Calculated properties

| formula | space group | system | theory | remark | result | lab value |
|---|---|---|---|---|---|---|
| MgPb4S3Se2 | I4mm, no. 107 | - | optB88-vdW | - | cell volume per atom 27.7 A^3/atom | - |
| InZnScY | F-43m, no. 216 | - | r2SCAN | - | cell volume per atom 22.6 A^3/atom | - |
| CuMn2Ge | P4/mmm, no. 123 | - | HSE06 | doubtful: it relaxed to a cell whose proportions differ from the given one's by over 8%; without LO-TO splitting | ω_max(Γ) 225 1/cm | - |
| BiVZr | I4/mmm, no. 139 | - | SevenNet-l3i5 (machine-learned potential) | - | cell volume per atom 22.0 A^3/atom | - |
| Rh2LaP2 | I4/mmm, no. 139 | - | PBEsol | - | elastic modulus C33 82.76 GPa; elastic modulus C44 24.01 GPa; isotropically averaged Drude plasma energy 4.606 eV; basal-plane Drude plasma energy ħω_p 4.348 eV; ωp ∥ c 5.083 eV; direction-averaged resistivity scaling figure of merit (ρ0λ) 11.33 10⁻¹⁶ Ω m² | - |
| CuPb2O2F2 | I4/mmm, no. 139 | - | PBEsol+DMFT | - | long-time d-shell moment in the paramagnet (maximum over sites) 0.802 μB; maximum equal-time d-shell moment 0.921 μB | - |
| Au2HPS4 | P1, no. 1 | - | TASK | - | theoretical energy gap 2.57 eV | - |
| VTaNb2C4 | R-3m, no. 166 | - | MACE-MPA-0 (machine-learned potential) | - | cell volume per atom 10.8 A^3/atom | - |
| SrHfO3 | C2/m | - | r2SCAN+D3(BJ)-ATM | - | Γ-point frequency of the computational cell's topmost phonon branch 665.0 1/cm | - |
| GaCuNiLa | R3m, no. 160 | under uniaxial strain of +3% in the [1-100] direction | MS1 | - | density of states within about 0.2 eV of the Fermi energy 0.675 states/eV per atom; average Fermi velocity 4.038 10⁵ m/s | - |
| Ge2Si | I4/mcm, no. 140 | - | r2SCAN+SOC | - | cell volume per atom 17.7 A^3/atom | - |
| cubic CaSiO3 perovskite | - | under uniaxial strain of +2% in the [001] direction | HSE06 | - | cell volume per atom 9.2 A^3/atom | unstrained CaSiO3 (P-1): volume = 13.26 Å³/atom (diffraction) |